Calculated properties

With DFT (PBEsol), we obtain for Cs4TlCl5 [I4] (+1.2% uniaxial strain along [100]) a static dielectric constant of 9.4.

With r2SCAN+rVV10, we obtain for VNbW2Te8 [Imm2] a magnetization M of 0.16 μ_B/atom.

Calculations on TlAgSe2 [R-3m] (+2.4% biaxial strain in the (11-20) plane) with DFT (r2SCAN) (remark: without LO-TO splitting) yield a highest-frequency Γ mode without LO–TO splitting of 123 cm⁻¹.

Calculations on NbRbSe3 [Cmc21] (+2% biaxial strain in the (001) plane) with SOGGA11 (remark: doubtful: it relaxed to a cell whose proportions differ from the given one's by over 8%) yield an average volume per atom of 39.2 Å3/atom.

With N12, we obtain for GaAl2N2Sb [P21] a formation energy of -0.40 eV/atom.

Calculations on PtIrW2 [Cmmm] with DFT (PBEsol) yield an average DOS within approximately ±0.2 eV of the Fermi level of 0.595 states/eV per atom, a mean carrier speed at the Fermi energy of 4.734 10⁵ m/s, a modulus of rigidity (Hill average) of 192.7 GPa, a Hill Young's modulus EH of 488.2 GPa, a polycrystalline Poisson's ratio ν (Hill average) of 0.267 and a longitudinal wave speed cL in a polycrystal of 5.365 km/s.

With DFT (PBEsol), we obtain for Al7As5Sb2 [R3m] (at 3 GPa) a min. optical phonon freq. at Γ (imag. as negative) of 31.82 cm⁻¹.

With AM05, we obtain for SnAlV6 [Pm-3] (remark: doubtful: it includes the strain energy of another functional's geometry) a formation energy of -0.12 eV/atom.

Calculations on Ca2SiO4 [Pbam] with vdW-DF3-opt1 yield an average volume per atom of 11.0 Å3/atom. In the lab, Ca2SiO4 (P21/c) shows a volume of 12.32 Å³/atom (diffraction).

Calculations on Ge2SiC [Pmm2] (+3% biaxial strain in the (001) plane, other dimensions held) with DFT (PBEsol) yield an average DOS within approximately ±0.2 eV of the Fermi level of 0.228 states/eV per atom, a mean carrier speed at the Fermi energy of 8.778 10⁵ m/s, a direction-averaged ωp of 5.509 eV and a mean ρ0 × λ over crystal directions of 15.51 10⁻¹⁶ Ω m².

With rVV10, we obtain for W3MoS3Se5 [P3m1] an average volume per atom of 20.3 Å3/atom.

With DFT (PBEsol), we obtain for rock salt ZrN (+4.5% shear strain between [001] and [110]) an average DOS within approximately ±0.2 eV of the Fermi level of 0.319 states/eV per atom, a mean carrier speed at the Fermi energy of 10.19 10⁵ m/s and a shearing stress (τ) of 5.133 GPa.

Calculations on As2SSe2 [R-3m] (-1.5% biaxial strain in the (0001) plane) with CHGNet 0.3.0+D3(BJ) (machine-learned potential) (remark: without LO-TO splitting) yield a highest-frequency Γ mode without LO–TO splitting of 240 cm⁻¹.

With DFT (r2SCAN), we obtain for ordered Sn0.875Ge0.125 [Cm] (at 4 GPa) (remark: without LO-TO splitting) a highest-frequency Γ mode without LO–TO splitting of 232 cm⁻¹.

With r2SCAN+D3(BJ)-ATM, we obtain for Na2KSbS2Se2 [Fmm2] an ε∞ (isotropic average) of 4.435 and a long-wavelength index of refraction (isotropic average) of 2.106.

Calculations on Cd2MgS3 [P-3m1] (+4.5% biaxial strain in the (0001) plane) with DFT (LDA) yield a ΔE vs. the undeformed cell of 31.27 meV atom⁻¹ and an average in-plane stress (tensile positive) of 5.789 GPa.

With DFT (PBEsol), we obtain for ZrZnCuIn [F-43m] a formation energy of -0.17 eV/atom.

With DFT (PBEsol), we obtain for ReV [Pm-3m] an average DOS within approximately ±0.2 eV of the Fermi level of 0.490 states/eV per atom, a mean carrier speed at the Fermi energy of 5.359 10⁵ m/s, a direction-averaged ωp of 5.965 eV and a mean ρ0 × λ over crystal directions of 8.924 10⁻¹⁶ Ω m².

With hybrid DFT (HSE06), we obtain for Sr4RaBaS6 [C2/m] a maximum zone-centre phonon frequency ω_max of the modelled cell of 258.2 cm⁻¹ and a ΔE_mix vs. P-3m1 RaSr2S3 and P-3m1 BaSr2S3 of 1.259 meV atom⁻¹.

With r2SCAN+rVV10, we obtain for Ba2ZrTiS6 [Fm-3m] a formation energy of -2.08 eV/atom.

With PET-OMAD-S (machine-learned potential), we obtain for Al6CuRh [Cmmm] (remark: without LO-TO splitting) a highest-frequency Γ mode without LO–TO splitting of 373 cm⁻¹.

With DFT (r2SCAN), we obtain for In6P2AsSb3 [P3m1] (remark: without LO-TO splitting) a highest-frequency Γ mode without LO–TO splitting of 309 cm⁻¹.

Calculations on NaBaAs [P-6m2] with DFT (PBEsol) yield a min. optical phonon freq. at Γ (imag. as negative) of -31.83 cm⁻¹.

With DFT (LDA), we obtain for HfTiMoCu [P4mm] an average DOS within approximately ±0.2 eV of the Fermi level of 0.864 states/eV per atom and a mean carrier speed at the Fermi energy of 3.513 10⁵ m/s.

Calculations on MnPtO3 [R-3] with B3PW91 yield an average volume per atom of 11.5 Å3/atom.

With DFT (r2SCAN), we obtain for VHfTa2N4 [P4mm] (on the lattice of Ta2NbVN4) a mean nearest-neighbour (NN) spacing of 2.134 angstrom and an average Hf-site bond length (6 nearest neighbors) of 2.196 angstrom.

With DFT (PBEsol), we obtain for TcKRb2O4 [I-4] (at 7.5 GPa) (remark: doubtful) an ε∞ (isotropic average) of 3.745 and a long-wavelength index of refraction (isotropic average) of 1.935.

Calculations on Zr4NiCu [I422] with EAM (force field) yield a min. optical phonon freq. at Γ (imag. as negative) of 94.05 cm⁻¹.

With G0W0+BSE, we obtain for H [Pa-3] (at 2 GPa) a lowest direct exciton binding energy of 2.554 eV, an E_opt (first bright exciton) of 12.48 eV and a n(589 nm) with excitonic effects of 1.383. Measurements on H2 (P63/mmc) at ambient pressure find a refractive index of 1.13 (at 514 nm, 4.4 K).

Calculations on Al3NAs2 [I-4m2] (+4.5% biaxial strain in the (001) plane, other dimensions held) with GW (G₀W₀@r2SCAN) yield a calculated direct band gap of 1.343 eV.

With DFT (LDA), we obtain for Mg2Pb3S4Se [R3m] a formation energy of -0.70 eV/atom.

Calculations on SnPbCa2O6 [P21/c] with MACE-MPA-0 (machine-learned potential) yield a formation energy of -2.15 eV/atom.